DFT results

| compound | symmetry | case | experiment | functional | remark | result |
|---|---|---|---|---|---|---|
| LiZnPSe4 | I-4 | on the lattice of LiZnPS4 | - | DFT (PBEsol) | - | calculated smallest direct gap 1.687 eV |
| Ni3Cu3Sn2 | Pm | - | - | rSCAN | doubtful: it includes the strain energy of another functional's geometry | formation energy -0.06 eV per atom |
| α-NaVO3 | - | -0.5% biaxial strain in the (100) plane | unstrained NaVO3 (C2/c): band gap 3.1 eV (powder, 295 K, diffuse reflectance) | DFT (LDA) | - | calculated smallest direct gap 3.133 eV |
| VHfSSe3 | P3m1 | +2% uniaxial strain along [11-20] | - | r2SCAN+rVV10 | - | calculated band gap 0.00 eV |
| ordered Mg0.5Zn0.5Se | R-3m | - | - | DFT (PBE) | - | calculated band gap 0.31 eV |
| CsRbCuInCl6 | F-43m | - | - | PET-MAD-S 1.6 (machine-learned potential) | - | lowest optical phonon at the zone centre (negative if imaginary) 41.19 cm⁻¹ |
| ordered Si2.5Ge0.5C2 | P3m1 | at 8 GPa | - | DFT (r2SCAN) | - | volume 11.5 Å³ per atom |
| Nb3Co3Ge2Si | P-6 | - | - | MACE-MPA-0 (machine-learned potential) | without LO-TO splitting | highest zone-center phonon 391 cm⁻¹ |
| ordered Hf0.4Zr0.2Ti0.4N | Cm | -1.2% biaxial strain in the (010) plane | - | DFT (PBE) | doubtful | energy relative to the unstrained cell 6.344 meV/atom |
| Cu3Au-type Pt3Cd | - | - | - | PET-OMAD-S (machine-learned potential) | - | longitudinal speed of sound in a polycrystal 3.843 km/s; transverse speed of sound in a polycrystal 1.762 km/s; elastic Debye temperature 236.0 K |
| RbLiSn2Cl6 | P4/mmm | at 3 GPa | - | RPBE | - | hole mass (harmonic mean over directions) 0.101 m_e |
| LaMnCu2 | P4/mmm | - | - | LDA (VWN) | not the ground state | density of states within about 0.2 eV of the Fermi level 0.742 states/eV per atom; mean Fermi velocity 4.019 10⁵ m/s; spin polarisation near the Fermi level -21.79 %; largest spin moment on one atom 3.473 μB |
| Pb2MgF6 | P-3m1 | - | - | PET-MAD-S 1.6 (machine-learned potential) | - | formation energy -2.89 eV per atom |
| ScPO4 | I-4 | +0.8% biaxial strain in the (001) plane | - | DFT (PBE) | - | energy relative to the unstrained cell 0.469 meV/atom; mean in-plane stress, positive in tension 0.421 GPa |
| ordered CdS0.25Se0.25Te0.5 | P3m1 | +1.5% biaxial strain in the (0001) plane | - | WC | - | energy relative to the unstrained cell 1.991 meV/atom; mean in-plane stress, positive in tension 1.058 GPa |
| PbZnTe2 | R-3m | - | - | DFT (r2SCAN) | - | lattice constant a 4.296 Å; lattice constant c 21.62 Å; density 7.611 g/cm³; mean distance to the nearest neighbour 2.994 Å; shortest distance from Zn to its first shell of neighbours 2.915 Å; longest distance from Zn to its first shell of neighbours 2.915 Å |
| α-Tl | - | +0.5% biaxial strain in the (0001) plane | unstrained Tl (P63/mmc): volume 28.04 Å³/atom (5 K, diffraction) | DFT (r2SCAN) | doubtful: the k-mesh, or the interpolation on it, may be too coarse | volume 30.4 Å³ per atom |
| ordered ZnSi0.5Ge0.5N2 | Pc | - | - | DFT (PBEsol) | - | lowest optical phonon at the zone centre (negative if imaginary) 131.3 cm⁻¹ |
| Sc2GaAlS6 | R3 | - | - | DFT (PBE) | - | calculated smallest direct gap 1.773 eV |
| ordered PbS0.25Se0.5Te0.25 | Pmmm | - | - | DFT (PBEsol) | - | shear modulus (Hill average) 28.83 GPa; Young's modulus (Hill average) 73.16 GPa; Poisson's ratio (Hill average) 0.269; longitudinal speed of sound in a polycrystal 3.330 km/s; transverse speed of sound in a polycrystal 1.873 km/s; elastic Debye temperature 202.0 K |
| TaWCo6 | P-6m2 | +2.4% uniaxial strain along [11-20] | - | PET-MAD-S 1.6 (machine-learned potential) | - | volume 11.5 Å³ per atom |
| Cs2PbSnCl6 | P4/mmm | +1.5% shear strain between [110] and [001] | - | DFT (PBE) | doubtful: the result may have an error that comes from the set-up or the analysis | electron effective mass 0.26 electron masses |
| SnSe | Cmcm | -1% uniaxial strain along [100] | - | DFT (r2SCAN) | - | electron effective mass 0.22 electron masses |
| RuPO3 | - | 2D sheet | - | DFT (PBEsol) | doubtful | work function 5.19 eV |